DFT results

mercury telluride(1 1 0) in F-43m, No. 216, film 13.8 angstroms in thickness / r²SCAN+D4 / ionisation energy 4.99 eV [experimental value: HgTe (F-43m): ionisation energy 5.5 eV (photoelectric threshold)]
AlGaNP(11-20) in P3m1, No. 156, film 5.3 angstroms in thickness / DFT (PBEsol) / ionisation energy 5.44 eV
α-tin monoxide in P4/nmm, No. 129, 2D sheet, number of layers: 4 / DFT-LDA / ionisation energy 4.49 eV [experimental value: SnO (P4/nmm): ionisation energy 4.65 eV (film, p-type, measured in air, photoelectron spectroscopy in air)]
ordered Sb2Se1.5S1.5 in P2/m, No. 10, 2D sheet, number of layers: 2 / optB88-vdW / ionisation energy 5.76 eV
α-germanium selenide, 2D sheet, 1 layer thick / DFT-LDA / ionisation energy 4.88 eV [experimental value: GeSe (orthorhombic layered, Pnma): ionisation energy 5.48 eV (XPS)]
BiK2SbTe4(0 1 0) in C2/m, No. 12, film 4.5 angstroms in thickness / DFT (PBEsol) / ionisation energy 4.27 eV
α-quartz SiO2 in P3221, (0001) surface, 10.9 Å film / DFT-LDA / ionisation energy 8.37 eV [experimental value: SiO2 (amorphous): ionisation energy 9.4 eV]
ordered Sn0.5Si0.5O2(1 0 0) in P-421m, No. 113, film 6.8 angstroms in thickness / DFT-LDA / ionisation energy 7.81 eV